Computed values

## Co$_{3}$IrSi$_{8}$ (Cmmm), at 4 gigapascals
CHGNet 0.3.0 (machine-learned potential) results
V/N: 13.1 A^3/atom

## GeVCSn (P3m1)
PET-OMat-S (machine-learned potential) results
V/N: 18.6 A^3/atom

## ordered Ta$_{0.25}$Nb$_{0.75}$P (P1)
DFT-PBE results
V/N: 15.9 A^3/atom

## rocksalt SnSe
DFT-PBEsol results
V/N: 26.3 A^3/atom
measured: volume 27.27 Å³/atom (diffraction)

## Zr$_{3}$Ni$_{3}$Sb$_{4}$ (I$\bar{4}$3d)
DFT-PBEsol results
V/N: 18.3 A^3/atom
measured: volume 18.60 Å³/atom (295 K, diffraction)

## AuScSSe (P3m1)
DFT (LDA) results
V/N: 22.6 A^3/atom

## LaBiIn$_{2}$O$_{6}$ (P$\bar{3}$m1), (0001) biaxial strain, ε = -1.6%
PET-OMat-S (machine-learned potential) results
V/N: 15.7 A^3/atom

## SnPbS$_{2}$ (P4/mmm)
DFT-PBE results
V/N: 26.4 A^3/atom

## Zr$_{3}$N$_{2}$ (R$\bar{3}$c)
PET-OMat-S (machine-learned potential) results
V/N: 14.5 A^3/atom

## Pb2GaVO6 (P4/mmm)
PET-MAD-S 1.6 (machine-learned potential) results
V/N: 11.7 A^3/atom

## Ag$_{5}$Ti$_{2}$F$_{13}$ (C2/m)
DFT-PBE results
V/N: 14.5 A^3/atom

## ordered Hf$_{0.25}$Zr$_{0.25}$Ti$_{0.5}$O$_{2}$ (Cmm2)
SevenNet-0+D3(BJ) (machine-learned potential) results
V/N: 11.7 A^3/atom

## ordered W$_{0.375}$Mo$_{0.625}$N (P$\bar{6}$m2), at 10 gigapascals
DFT-r2SCAN results
V/N: 9.8 A^3/atom

## BaAlBO3F2 (P-62c), -1% biaxial strain in the (0001) plane
DFT-PBEsol results
V/N: 11.9 A^3/atom
measured: unstrained BaAlBO3F2 (P63/m): volume 12.12 Å³/atom (diffraction)

## ordered LiGaSe$_{1.5}$Te$_{0.5}$ (P3m1)
PBE+D3(BJ) results
V/N: 24.9 A^3/atom

## TiSi$_{3}$O$_{8}$ (C2/m)
PET-OMat-S (machine-learned potential) results
V/N: 8.7 A^3/atom

## ScB3N4 (Imm2), at 3 GPa
r2SCAN+rVV10 results
V/N: 9.8 A^3/atom

## Bi$_{2}$Se (P$\bar{3}$m1), (0001) biaxial strain, ε = +0.5%
rVV10 results
V/N: 32.6 A^3/atom

## WMo4Re12Mn12 (I-43m)
DFT-PBE results
V/N: 13.4 A^3/atom

## ordered WS$_{0.25}$Se$_{1.75}$ (P3m1), uniaxial strain ∥ [11$\bar{2}$0]: -2%
PBE+D3(BJ) results
V/N: 19.3 A^3/atom

## ScCuS$_{2}$ (P3m1), at 6 gigapascals
DFT-PBE results
V/N: 17.3 A^3/atom
measured: ScCuS2 (P3m1) at ambient pressure: volume 18.40 Å³/atom (diffraction)

## Sc2AlN3 (P-3m1)
DFT-PBE results
V/N: 10.5 A^3/atom

## Y2HfGeO7 (Cm)
MACE-MPA-0 (machine-learned potential) results
V/N: 12.9 A^3/atom

## Ga$_{3}$P$_{2}$As (Cc), (001) biaxial strain, ε = -2%
GFN1-xTB (tight binding) results
V/N: 22.3 A^3/atom